DFT results

| compound | symmetry | case | functional | remark | result | observed |
|---|---|---|---|---|---|---|
| Sc3FeGa3Ge2 | P-62m | +2% biaxial strain in the (10-10) plane | LAK | - | density of states within about 0.2 eV of the Fermi energy 0.246 states/eV per atom | - |
| PtPdMnO6 | P-31c | FM state | PBEsol | - | total magnetic moment per atom 0.33 Bohr magnetons per atom | - |
| Cr2Ti2C3N | R-3m | - | MACE-MPA-0 (machine-learned potential) | - | mean atomic volume 8.9 Å^3/atom | - |
| SnSi5C6 | R3 | -3% uniaxial strain parallel to [0001] | GFN1-xTB (tight binding) | - | calculated Eg (direct) 3.259 eV | - |
| Zn4Mg3Se3Te4 | R3m | - | PBEsol | - | me* 0.11 m_0 | - |
| Ti2RuCu | P4/mmm | - | PET-OMat-S (machine-learned potential) | without LO-TO splitting | highest Γ-point phonon frequency 341 cm^-1 | - |
| Na2ThSb2 | P-3m1 | - | PBEsol | - | formation energy from the elements -0.59 eV atom⁻¹ | - |
| GaAu2RhSc4 | R-3m | - | MACE-MPA-0 (machine-learned potential) | - | K0 86 GPa | - |
| TiNiSb2O8 | Cmmm | - | PBEsol | - | largest local spin magnetic moment μ_spin 1.553 μB | - |
| Co3MoW2 | Pmm2 | P = 6 GPa | WC | - | density of states within about 0.2 eV of the Fermi energy 1.128 states/eV per atom | - |
| Ni6CrGe | P4/mmm | - | MS0 | - | total magnetic moment per atom 0.64 Bohr magnetons per atom | - |
| VW3S7Te | P3m1 | spin polarization neglected | rev-vdW-DF2 | - | mean atomic volume 18.6 Å^3/atom | - |
| MgHg3Se2Te2 | Cmm2 | - | HSE06 | - | calculated bandgap energy 0.64 eV | - |
| HgCuAgGeS4 | I-4 | -1% uniaxial strain parallel to [100] | HSE06 | - | calculated Eg (direct) 1.154 eV; strain energy 0.300 meV/atom; uniaxial stress σ (positive in tension) -0.409 GPa | - |
| BiLa2Na2Cl5 | I4/mmm | - | r²SCAN+D3(BJ) | - | mean atomic volume 34.4 Å^3/atom | - |
| post-perovskite MgGeO3 | Cmcm | -1% biaxial strain in the (001) plane | LAK | - | mean atomic volume 9.1 Å^3/atom | unstrained MgGeO3 (C2/c): volume 10.88 Å³/atom (293 K, diffraction) |
| MgAgPS2O2 | C2 | - | PBEsol | - | mean atomic volume 18.3 Å^3/atom | - |
| La2AgPb | Fm-3m | - | PET-OMAD-S (machine-learned potential) | - | lowest ω_opt(Γ) (< 0 if imaginary) 56.15 cm^-1 | - |
| Al3CuCo3 | R3m | +1.5% uniaxial strain parallel to [0001] | GAM | - | density of states within about 0.2 eV of the Fermi energy 0.697 states/eV per atom; spin polarization near EF -54.99 %; largest local spin magnetic moment μ_spin 1.898 μB | - |
| Au | Fm-3m | -1.5% biaxial strain in the (111) plane | EAM (force field) | - | mean atomic volume 16.8 Å^3/atom | unstrained Au (Fm-3m): volume 16.88 Å³/atom (293 K, diffraction) |
| NbSc2Sb | P4/mmm | - | r²SCAN | - | density of states within about 0.2 eV of the Fermi energy 1.138 states/eV per atom; Fermi-surface average of vF 2.947 10⁵ m/s | - |
| Hf2Mn2CSi2 | I4/mmm | - | PBEsol | - | mean atomic volume 13.3 Å^3/atom | - |
| LaAgN | P4/nmm | - | r²SCAN | - | mass per unit volume 6.152 g/cm³; average nearest-neighbor distance 2.547 Å; lattice parameter along the a axis 4.110 Å; c 8.335 Å; mean distance between the nitrogen site and the 4 closest atoms 2.349 Å | - |
| Zn3Ru2Y | P6/mmm | - | PET-OMat-S (machine-learned potential) | - | formation energy from the elements -0.19 eV atom⁻¹ | - |
| Cd2PbSSe2 | Imm2 | - | PBEsol | doubtful | hole effective mass (harmonic mean over directions) 0.919 m_0 | - |
| Ag2AsOF5 | Imm2 | (001) plane strained biaxially by -1% | HSE06 | - | mean atomic volume 17.8 Å^3/atom | - |
| PdCoTi2 | P4/mmm | - | EAM (force field) | without LO-TO splitting | highest Γ-point phonon frequency 280 cm^-1 | - |
| Zr3TiS4Se4 | P3m1 | at the lattice parameters of TiW3S4Se4 | PBEsol+DMFT | - | largest paramagnetic-state d-shell local moment at long times 0.000 μB; largest unscreened (instantaneous) d-shell local moment 1.492 μB; quasiparticle mass enhancement 1.008 | - |
| CsPbBr3 | P4/mbm | - | HSE06 | - | mean atomic volume 41.3 Å^3/atom | CsPbBr3 (Pnma): volume 39.83 Å³/atom (diffraction) |
| anatase-type SnO2 | I41/amd | - | rigid-ion Morse (force field) | - | mean atomic volume 13.2 Å^3/atom | SnO2 (P42/mnm): volume 11.92 Å³/atom (diffraction) |
| AgPt2Sc3 | P4/mmm | - | MACE-MPA-0 (machine-learned potential) | - | elastic stiffness constant C44 48.12 GPa; Poisson's ratio (Hill) 0.338; longitudinal sound velocity vl (polycrystalline) 4.019 km s⁻¹; transverse sound velocity vt of the polycrystalline aggregate 1.990 km s⁻¹; θD from the mean sound velocity 250.5 K | - |
| inverse perovskite InSc3N | - | P = 1.5 GPa | WC | - | density of states within about 0.2 eV of the Fermi energy 0.457 states/eV per atom | - |